Calculated properties

r2SCAN+rVV10 run on zinc-blende mercuric selenide finished: second-order elastic constant C11 = 61.8 GPa, second-order elastic constant C12 = 49.2 GPa, second-order elastic constant C44 = 19.9 GPa; vs lab value: C11 59.5 GPa (single crystal, 298 K), C12 46.4 GPa (ultrasonic), C44 23.07 GPa (0 K, 10 MHz ultrasonic pulse-echo)
r2SCAN shifted to the HSE06 gap run on cubic potassium silicofluoride finished: threshold energy for direct absorption of 10 per micrometer = 10.98 eV, optical absorption coefficient for vertical transitions at a wavelength of 589 nm = 0.00 per μm, limiting efficiency of a 0.5-micrometre-thick solar cell based on the direct absorption spectrum = 0.0 %
DFT-r2SCAN run on Sc2AlB6 (space group P6/mmm) finished: L* = 64, a* value = -3, CIELAB b* = -5, CIELAB chroma = 6
r2SCAN+rVV10 run on C20H22B2N2O14 (space group No. 2) finished: electric field gradient V_zz at B = 2.98 ×10²¹ V/m², boron electric field gradient (EFG) asymmetry parameter = 0.24, B quadrupolar coupling constant C_Q (absolute value) = 2.92 MHz, max. NQR freq. (B) = 1.48 MHz, electric field gradient V_zz at N = -2.23 ×10²¹ V/m², nitrogen electric field gradient (EFG) asymmetry parameter = 0.81
r2SCAN+rVV10 run on Tl2Tm2PaS6 (space group No. 12) finished: Pa site magnetic moment without 4f moments = 0.90 μB
DFT-r2SCAN run on HfNb4S8 (space group No. 194) finished: E above hull = 0.0 meV atom⁻¹, atomization energy per atom = 5.75 eV atom⁻¹, mass per unit volume = 5.41 g cm⁻³, formation energy with SOC = -1.460 eV atom⁻¹
DFT-r2SCAN run on TaWB2 (space group No. 38) finished: imaginary dielectric function ε_2 (interband only) at 0.5 eV = 37, imaginary dielectric function ε_2 (interband only) at 0.75 eV = 39, imaginary dielectric function ε_2 (interband only) at 1 eV = 37, imaginary dielectric function ε_2 (interband only) at 1.25 eV = 26, imaginary dielectric function ε_2 (interband only) at 1.5 eV = 24, imaginary dielectric function ε_2 (interband only) at 2 eV = 16
DFT-r2SCAN run on Sr2HfNbO6 (space group C2/m) finished: density of states at the Fermi energy including spin-orbit interaction = 0.27 per eV per atom
r2SCAN+SOC run on RbPbAsCl6 (space group No. 149) finished: energy separation of the spin-split valence bands = 0.00 meV, CB spin splitting = 0.00 meV, conduction-band spin-splitting coefficient α = 0.06 eV Å
DFT-r2SCAN run on NaLi2Mg2SbO6 (space group No. 12) finished: E above hull = 22 meV atom⁻¹, atomization energy per atom = 4.58 eV atom⁻¹, mass per unit volume = 4.16 g cm⁻³, formation energy with SOC = -2.302 eV atom⁻¹
DFT-r2SCAN run on SrYIn2 (space group No. 123) finished: average Bader volume of Sr = 21.6 Å³, average Bader volume of Y = 18.9 Å³, average Bader volume of In = 39.2 Å³
r2SCAN shifted to the HSE06 gap run on Rb2H(BH4) (space group No. 44) finished: index of refraction for a-polarized light (589 nm) = 1.63, refractive index for 589 nm light polarised parallel to the b-axis = 1.64, c-axis refractive index at 589 nm = 1.64
DFT-HSE06 run on AsS2 (space group P21) finished: computed lowest direct bandgap = 2.06 eV, bandgap calculated with spin–orbit coupling (SOC) = 2.06 eV
DFT-r2SCAN run on CaSc2O4 (space group Cmcm) finished: Sc quadrupolar coupling constant C_Q (absolute value) = 16.3 MHz, max. NQR freq. (Sc) = 3.33 MHz
DFT-r2SCAN run on ZrSi2 (zirconium disilicide) (space group No. 63) finished: second-order elastic constant C44 = 109 GPa, second-order elastic constant C55 = 125 GPa, second-order elastic constant C66 = 114 GPa
DFT-r2SCAN run on Li2GaH5 (space group No. 141) finished: avg. Bader charge (Li) = 0.89 e, avg. Bader charge (Ga) = 1.15 e, avg. Bader charge (H) = -0.59 e
r2SCAN+rVV10 run on rhombohedral phosphorus finished: NN P–P separation = 2.30 Å
r2SCAN+rVV10 run on RbCuPu2Se4 (space group No. 63) finished: Cu quadrupolar coupling constant C_Q (absolute value) = 10.8 MHz, max. NQR freq. (Cu) = 6.17 MHz
DFT-r2SCAN run on Sc5Pd4Au (space group No. 123) finished: λ_dip (reflectance) = 450 nm, R at the reflectance dip = 20 %
DFT-r2SCAN run on Ba4Ag3Sn (space group No. 25) finished: enthalpy of formation = -0.39 eV atom⁻¹
r2SCAN+rVV10 run on KAuBr2Cl2 (space group No. 15) finished: effective mass of holes in the b direction = 0.65 m₀, m*_h,∥c = 1.9 m₀, effective hole mass m_h along the reciprocal axis a* = 26 m₀
DFT-HSE06 run on C7H5BrO3 (space group No. 2) finished: computed lowest direct bandgap = 3.64 eV, bandgap calculated with spin–orbit coupling (SOC) = 3.61 eV
r2SCAN+rVV10 run on Y8GeTe4S3 (space group No. 166) finished: ω_p = 3.07 eV, rms Fermi velocity ⟨v_F²⟩^(1/2) = 4.77 ×10⁵ m/s, bulk resistivity × electron mean free path = 27.1 ×10⁻¹⁶ Ω m², minimum plasma frequency = 2.04 eV, plasma frequency along the direction where it is highest = 3.48 eV, resistivity × MFP along the best axis = 21.6 ×10⁻¹⁶ Ω m²
DFT-r2SCAN run on NbVMo (space group No. 74) finished: imaginary dielectric function ε_2 (interband only) at 0.5 eV = 32, imaginary dielectric function ε_2 (interband only) at 0.75 eV = 33, imaginary dielectric function ε_2 (interband only) at 1 eV = 44, imaginary dielectric function ε_2 (interband only) at 1.25 eV = 45, imaginary dielectric function ε_2 (interband only) at 1.5 eV = 44, imaginary dielectric function ε_2 (interband only) at 2 eV = 40
r2SCAN shifted to the HSE06 gap run on Li6NIBr2 (space group No. 12) finished: zero-frequency electronic refractive index = 1.84, optical permittivity ε_opt = 3.40, n(589 nm) = 1.90, long-wavelength refractive-index anisotropy = 0.042, Δn at 589 nm = 0.047, Abbe number (ν_d) = 19
DFT-r2SCAN run on Sr2MgAu4Si3 (space group No. 115) finished: imaginary dielectric function ε_2 (interband only) at 3 eV = 11, imaginary dielectric function ε_2 (interband only) at 5 eV = 5.8
DFT-r2SCAN run on SrNi3Zn9 (space group No. 12) finished: resistivity–mean free path product along the worst axis = 16.2 ×10⁻¹⁶ Ω m²
DFT-r2SCAN run on V2CrIr2CuAl2 (space group No. 115) finished: second-order elastic constant C11 = 362 GPa, second-order elastic constant C12 = 85.3 GPa, second-order elastic constant C13 = 156 GPa, second-order elastic constant C33 = 270 GPa, second-order elastic constant C44 = 141 GPa, second-order elastic constant C66 = 65.2 GPa
DFT-HSE06 run on RbHgF4 (space group No. 15) finished: maximum absolute local magnetic moment on Hg (atomic-sphere integration) = 0.35 μB, maximum absolute local magnetic moment on F (atomic-sphere integration) = 0.17 μB
DFT-r2SCAN run on Fe2IrPt (space group No. 139) finished: real part of the dielectric function at 633 nm = 12, imaginary dielectric function ε_2(633 nm) = 48
r2SCAN+U run on BaYZn3CoO7 (space group No. 36) finished: Ba 5p orbital occupancy per atom = 5.9, barium 5p band centre (filled states only, valence band top at zero) = -11.74 eV, Y 4d orbital occupancy per atom = 1.2, yttrium 4d band centre (filled states only, valence band top at zero) = -2.99 eV, Zn 3d orbital occupancy per atom = 9.9, zinc 3d band centre (filled states only, valence band top at zero) = -4.60 eV
DFT-r2SCAN run on LaNbO4 (space group I41/amd) finished: Nb quadrupolar coupling constant C_Q (absolute value) = 93.7 MHz, max. NQR freq. (Nb) = 15.6 MHz, electric field gradient V_zz at O = 0.95 ×10²¹ V/m², oxygen electric field gradient (EFG) asymmetry parameter = 0.34, O quadrupolar coupling constant C_Q (absolute value) = 0.586 MHz, max. NQR freq. (O) = 0.172 MHz